First-principles data

We ran PET-OMAD-S (machine-learned potential) on HfPbS$_{6}$Ti$_{2}$ (P4/mmm) and found that its mean atomic volume is 19.4 Å3/atom.
We ran r2SCAN+D3(BJ) on As$_{3}$SbSn$_{6}$ (R$\bar{3}$m) and found that its mean atomic volume is 31.3 Å3/atom.
We ran PBE+D3(BJ) on BiIPSc (P3m1) and found that its mean atomic volume is 26.9 Å3/atom.
When Dy2IrNi (Fm-3m) (+0.5% uniaxial strain along [001]) is calculated with PBEsol, the mean atomic volume is 18.6 Å3/atom.
We ran PBE+D3(BJ) on Mo4S5Se3 (Pm) (Pm order with 35% unlike pairs) and found that its mean atomic volume is 18.1 Å3/atom.
When BCoNi (Fmmm) is calculated with PBEsol, the mean atomic volume is 8.4 Å3/atom.
We ran SevenNet-l3i5 (machine-learned potential) on tetragonal Ru$_{2}$Si$_{3}$ (P$\bar{4}$c2) (under biaxial strain of +1.5% in the (001) plane) and found that its mean atomic volume is 14.2 Å3/atom. In experiments on unstrained Ru2Si3 (P-4c2), the volume is 13.47 Å³/atom (diffraction).
When CoNi$_{3}$Si$_{8}$ (Cmmm) is calculated with GFN1-xTB (tight binding), the mean atomic volume is 14.5 Å3/atom.
When kesterite-type Cu$_{2}$Se$_{4}$SnZn is calculated with PET-MAD-S 1.6 (machine-learned potential), the mean atomic volume is 23.2 Å3/atom. In the lab, Cu2Se4SnZn (I-42m) shows a volume of 22.93 Å³/atom (diffraction).
We ran PBEsol on CdS (P6$_{3}$/mmc) and found that its mean atomic volume is 20.1 Å3/atom. As measured, CdS (F-43m) has a volume of 24.81 Å³/atom (diffraction).
We ran PET-OMat-S (machine-learned potential) on L10 NiPt and found that its mean atomic volume is 13.3 Å3/atom.
When CoRu (Pm$\bar{3}$m) is calculated with RPBE, the mean atomic volume is 12.8 Å3/atom.
We ran LDA on pyrite-type PdS$_{2}$ (Pa$\bar{3}$) and found that its mean atomic volume is 16.3 Å3/atom. When PdS2 (Pbca) is measured, the volume is 18.99 Å³/atom (diffraction).
When AlGa$_{3}$N$_{4}$ (P3m1) is calculated with PBEsol, the mean atomic volume is 11.1 Å3/atom.
When MgO$_{2}$Zn (I$\bar{4}$2d) (under biaxial strain of +0.5% in the (100) plane) is calculated with MACE-MPA-0 (machine-learned potential), the mean atomic volume is 12.3 Å3/atom.
We ran LDA on Ti2Nb3N5 (P-6m2) (+0.8% biaxial strain in the (0001) plane) and found that its mean atomic volume is 10.2 Å3/atom.
When Co$_{2}$Ni$_{2}$Pd (R$\bar{3}$m) (under biaxial strain of +1% in the (0001) plane) is calculated with EAM (force field), the mean atomic volume is 12.1 Å3/atom.
When GeO$_{4}$Si (P2/c) (under biaxial strain of -1% in the (001) plane) is calculated with PBE, the mean atomic volume is 8.6 Å3/atom.
We ran PBEsol on HgMgTe$_{3}$Zn (Imm2) (under biaxial strain of +2% in the (001) plane) and found that its mean atomic volume is 32.2 Å3/atom.
When Cl$_{4}$Nb (C2/m) is calculated with PBE+D3(BJ), the mean atomic volume is 24.4 Å3/atom. In the lab, Cl4Nb (C2/m) shows a volume of 24.57 Å³/atom (diffraction).
We ran PBE on MoO$_{6}$W (P4mm) (under biaxial strain of +0.75% in the (001) plane) and found that its mean atomic volume is 14.5 Å3/atom.
When Pt2CuTi (P4/mmm) (at 16 GPa) is calculated with EAM (force field) (remark: doubtful: it relaxed to a cell whose proportions differ from the given one's by over 8%), the mean atomic volume is 13.5 Å3/atom.
When CuAu-ordered AlAs$_{2}$Ga (under biaxial strain of +3% in the (110) plane) is calculated with r²SCAN, the mean atomic volume is 23.5 Å3/atom.
We ran PBE+D3(BJ) on TaW2ZrS8 (Pmm2) and found that its mean atomic volume is 18.7 Å3/atom.